Simulation summary

| compound | space group | case | experimental value | functional | remark | result |
|---|---|---|---|---|---|---|
| fcc La | Fm$\bar{3}$m | - | La (α, hexagonal, P63/mmc): linear thermal expansion coefficient 5 10⁻⁶/K | PBEsol | doubtful | mean linear thermal expansion coefficient at 300 K 2.171 10⁻⁶/K |
| diamond (C) | - | at 12 GPa | C (diamond, Fd-3m) at ambient pressure: smallest direct gap 7.3 eV | PBE | - | computed smallest direct gap 5.685 eV |
| wurtzite MgSe | P6$_3$mc | - | MgSe (zincblende, F-43m): band gap 4.0 eV | HSE06@PBE | - | computed band gap 3.56 eV |
| InGa$_2$P$_3$ | I$\bar{4}$m2 | - | - | PBEsol | - | volume 21.8 Å³ per atom |
| β-AgI | P63mc | at 1 GPa | AgI (P63mc) at ambient pressure: volume 34.03 Å³/atom (diffraction) | GFN1-xTB (tight binding) | - | volume 35.2 Å³ per atom |
| tetragonal rutile SnO$_2$ | - | - | band gap 3.5 eV (n-type electrode) | AM05 | - | computed band gap 0.31 eV |
| Al$_3$P$_2$As | Imm2 | - | - | HSE06@PBE | - | computed smallest direct gap 2.278 eV |
| cristobalite-type BPO$_4$ | I$\bar{4}$ | - | - | PBEsol | - | elastic constant C33 160.1 GPa; elastic constant C44 62.08 GPa; Poisson's ratio (Hill average) 0.110; longitudinal speed of sound in a polycrystal 7.041 km/s; transverse speed of sound in a polycrystal 4.659 km/s; elastic Debye temperature 689.8 K |